First-principles data

- hexagonal NaCuF<sub>2</sub> (sodium copper fluoride) [P6<sub>3</sub>/mmc, #194]: DFT-HSE06 (remark: doubtful: it includes the strain energy of another functional's geometry) formation energy -1.91 eV per atom
- BaMn2Bi2O [P4/mmm]: AM05+U+SOC magnetic moment 0.00 μB per atom
- hexagonal Ti<sub>3</sub>Ir<sub>2</sub>NiAl<sub>3</sub> intermetallic [P-62m, #189], +4.5% (0001) biaxial strain, out-of-plane dimension fixed: DFT (LDA) calculated band gap 0.00 eV
- trigonal TiVTaS<sub>6</sub> (titanium vanadium tantalum sulfide) [P3m1, #156]: BEEF-vdW (remark: doubtful: it relaxed to a cell whose proportions differ from the given one's by over 8%) volume 20.4 Å³ per atom
- trigonal BeZn<sub>5</sub>Te<sub>6</sub> (beryllium zinc telluride) [P3m1, #156]: DFT-PBEsol formation energy -0.37 eV per atom
- tetragonal AlGa<sub>2</sub>PAs<sub>2</sub> [I-4m2, #119], uniaxially strained by +3% along [100]: DFT (LDA) volume 21.7 Å³ per atom
- tetragonal Fe<sub>2</sub>IrZn intermetallic [P4/mmm, #123]: PBEsol+SOC density of states within about 0.2 eV of the Fermi level 0.665 states/eV per atom, largest spin moment on one atom 2.712 μB, largest orbital moment on one atom, in size 0.098 μB
- Ba2Lu2O5 [P4/mmm], +1.5% biaxial strain in the (001) plane: r2SCAN+D4 (remark: without LO-TO splitting) highest zone-center phonon 740 cm⁻¹
- tetragonal Ba<sub>2</sub>ScO<sub>3</sub>F [P4/nmm, #129]: SevenNet-l3i5+D3(BJ) (machine-learned potential) bulk modulus 83 GPa
- tetragonal SrGeN<sub>2</sub> [I-42d, #122]: DFT-r2SCAN volume 14.3 Å³ per atom
- cubic Mo<sub>6</sub>RhAg intermetallic [Pm-3, #200]: DFT-HSE06 calculated band gap 0.00 eV
- tetragonal AgCuCdGeS<sub>4</sub> [I-4, #82]: DFT-PBEsol lowest optical phonon at the zone centre (negative if imaginary) 44.01 cm⁻¹, mean lattice thermal conductivity at 300 K 2.157 W/(m K), lattice thermal conductivity across the c axis at 300 K 2.358 W/(m K), lattice thermal conductivity along the c axis at 300 K 1.754 W/(m K), mean lattice thermal conductivity at 300 K with a single isotope of each element 2.171 W/(m K)
- rhombohedral SrIrNiZn intermetallic [R3m, #160]: HISS+SOC density of states within about 0.2 eV of the Fermi level 0.366 states/eV per atom, mean Fermi velocity 5.908 10⁵ m/s
- orthorhombic Zn<sub>5</sub>S<sub>2</sub>Se<sub>3</sub> [Imm2, #44], uniaxially strained by -1.2% along [010]: DFT-HSE06 calculated smallest direct gap 2.723 eV; vs lab value: ZnS0.4Se0.6 (alloy, F-43m): band gap = 2.83 eV (film, optical transmittance)
- Ba2MgTeO6 [Fm-3m]: DFT-HSE06 volume 13.4 Å³ per atom
- rhombohedral RbK4AuSb2 [R-3m]: DFT-PBEsol (remark: doubtful) static dielectric constant 14.5